First-principles data

We ran r2SCAN with HSE06 band edges on F incorporated on the O sublattice (F_O) in triclinic ZrHf3O8 (#2) (crystallographic site 2i, (x, y, z) = (0.43, 0.35, 0.83)) (remark: further charges may be stable) and found that its 0–0 transition energy for hole capture starting from charge state 0 is 4.85 eV, its structural relaxation energy after a defect of charge 0 captures a hole is 0.78 eV, its average phonon energy for hole capture in charge state 0 is 72 meV, its Huang–Rhys factor S (lower bound, hole capture, q = 0) is 10.9, its classical energy barrier for hole capture by multiphonon emission at charge 0 is 5.29 eV and its PL peak position for radiative hole capture by the 0 charge state is 4.07 eV.
We ran r2SCAN on a neutral Ge vacancy defect (Vac_Ge) in tetragonal MnMgGe (#129) (Ge-rich) and found that its defect formation enthalpy ΔH_f is 2.3 eV.
When paired Co-on-Sn and Sn-on-Co antisites in β-Sn3Co (charge: 0) is calculated with r2SCAN, the energy cost of swapping two nearby atoms is 2.13 eV.
We ran r2SCAN+rVV10 on rhombohedral molybdenum disulfide(0001) surface (terminated by S over Mo, from the bulk band edges) and found that its VBM depth below vacuum is 5.4 eV. Experimentally, MoS2 (2H monolayer, P63/mmc) has an ionisation energy of 6.02 eV (monolayer, UPS).